Calculated properties

DFT (r2SCAN) predicts that aluminum selenide (Al2Se3) in Cc has an E_form of -1.01 eV atom⁻¹. Experimentally, it has a formation enthalpy of -569 kJ/mol (298 K, thermochemical tables).
hybrid DFT (HSE06) predicts that lanthanum beryllate (La2Be2O5) in Ima2 has a computed bandgap of 4.88 eV.
r2SCAN+rVV10 gives AlCrO3 in R-3 a maximum local moment m_max of 2.37 μ_B, a saturation magnetisation μ_0M_s of 0.00 T and an energy of the lowest non-ferromagnetic order relative to the ferromagnetic state of -100 meV per magnetic atom.
hybrid DFT (HSE06) gives double perovskite Ba2CoWO6 an atomic volume of 13.3 Å^3/atom. In experiments on Ba2CoWO6 (Fm-3m), the volume is 13.30 Å³/atom (diffraction).
an independent-particle absorption spectrum (r2SCAN, shifted to HSE06's gap) predicts that KCuHfS3 in Cmcm (gap: HSE06, wavelength: 589, thickness: 500) has a computed blueshift of the optical absorption onset from the electronic band gap of 0.07 eV, a n(589 nm) of 2.77 and a birefringence value (Δn) at λ = 589 nm of 0.507.
DFT (r2SCAN) gives GdAlC in Cmcm a magnetization M of 2.34 Bohr magnetons per atom.
r2SCAN+U gives La4Co3O10 in I4/mmm an E_form of -2.73 eV atom⁻¹.
DFT (r2SCAN) gives gamma-lithium metaborate a theoretical density of 2.90 g/cm3 and a cohesive energy per atom of 5.92 eV atom⁻¹. In the lab, LiBO2 (P21/c) shows a density of 2.18 g/cm³.